Calculated properties

Within PBEsol, bcc Ba (at p = 1.5 GPa) is found to have a D(E) averaged from about 0.2 eV below to about 0.2 eV above EF of 1.245 states/eV per atom, a Fermi velocity averaged over the Fermi surface of 3.984 10⁵ m/s, a Hill shear modulus of 7.48 GPa, an E_VRH of 18.80 GPa, a C11 of 17.06 GPa and a C12 of 10.82 GPa. As measured, Ba (Im-3m) at ambient pressure has a C11 of 12.6 GPa (single crystal) and a C12 of 8 GPa (single crystal). As measured, Ba (bcc, Im-3m) at ambient pressure has a shear modulus of 4.86 GPa (298 K, annealed) and a Young's modulus of 12.4 GPa.

Within PBEsol, trigonal InAl2N3 (P3m1, No. 156) is found to have a volume per atom of 12.0 Å3/atom.

zinc-blende GaAs (+2.25% [110]/[001] shear strain) was studied in HSE06@PBE, where its calculated VBM–CBM gap equals 1.02 eV. Experiment gives unstrained GaAs (zincblende, F-43m) a band gap of 1.4 eV.

NbP (I41md) was studied in PBEsol, where its Hill shear modulus equals 115.4 GPa, its E_VRH equals 291.0 GPa, its C11 equals 347.7 GPa, its C12 equals 166.9 GPa, its C13 equals 134.2 GPa and its C33 equals 279.6 GPa. When NbP (I41md) is measured, the C11 is 350 GPa (tetragonal non-centrosymmetric, single crystal, 77 K, ultrasound pulse-echo) and the C33 is 270 GPa (tetragonal non-centrosymmetric, single crystal, 77 K, ultrasound pulse-echo).

Within r2SCAN, cubic VCoSi (F-43m, No. 216) is found to have a volume per atom of 13.0 Å3/atom. In the lab, VCoSi (Pnma) shows a volume of 12.23 Å³/atom (293 K, diffraction).

chalcopyrite AgAlS2 (I-42d, No. 122) was studied in HSE06@PBE, where its calculated direct band gap equals 3.113 eV. Experimentally, AgAlS2 (I-42d) has a band gap of 3.13 eV (single crystal, room-temperature gap).

Within PET-OMAD-S (machine-learned potential), CsCl-type SiRu (remark: without LO-TO splitting) is found to have a highest optical phonon frequency at Γ of 241 cm⁻¹.

Within r2SCAN, W (Im-3m) is found to have a D(E) averaged from about 0.4 eV below to about 0.4 eV above EF of 0.417 states/eV per atom, a Drude ħω_p (rms average over x, y and z) of 7.519 eV and a direction-averaged ρλ of 8.895 10⁻¹⁶ Ω m². Experiment gives it a plasma energy of 6.2 eV (295 K, Drude fit). Experiment gives W (Im-3m) a product of resistivity and mean free path of 10.1 10⁻¹⁶ Ω m² (film, by Fuchs' model, Fuchs-Sondheimer fit of resistivity against thickness).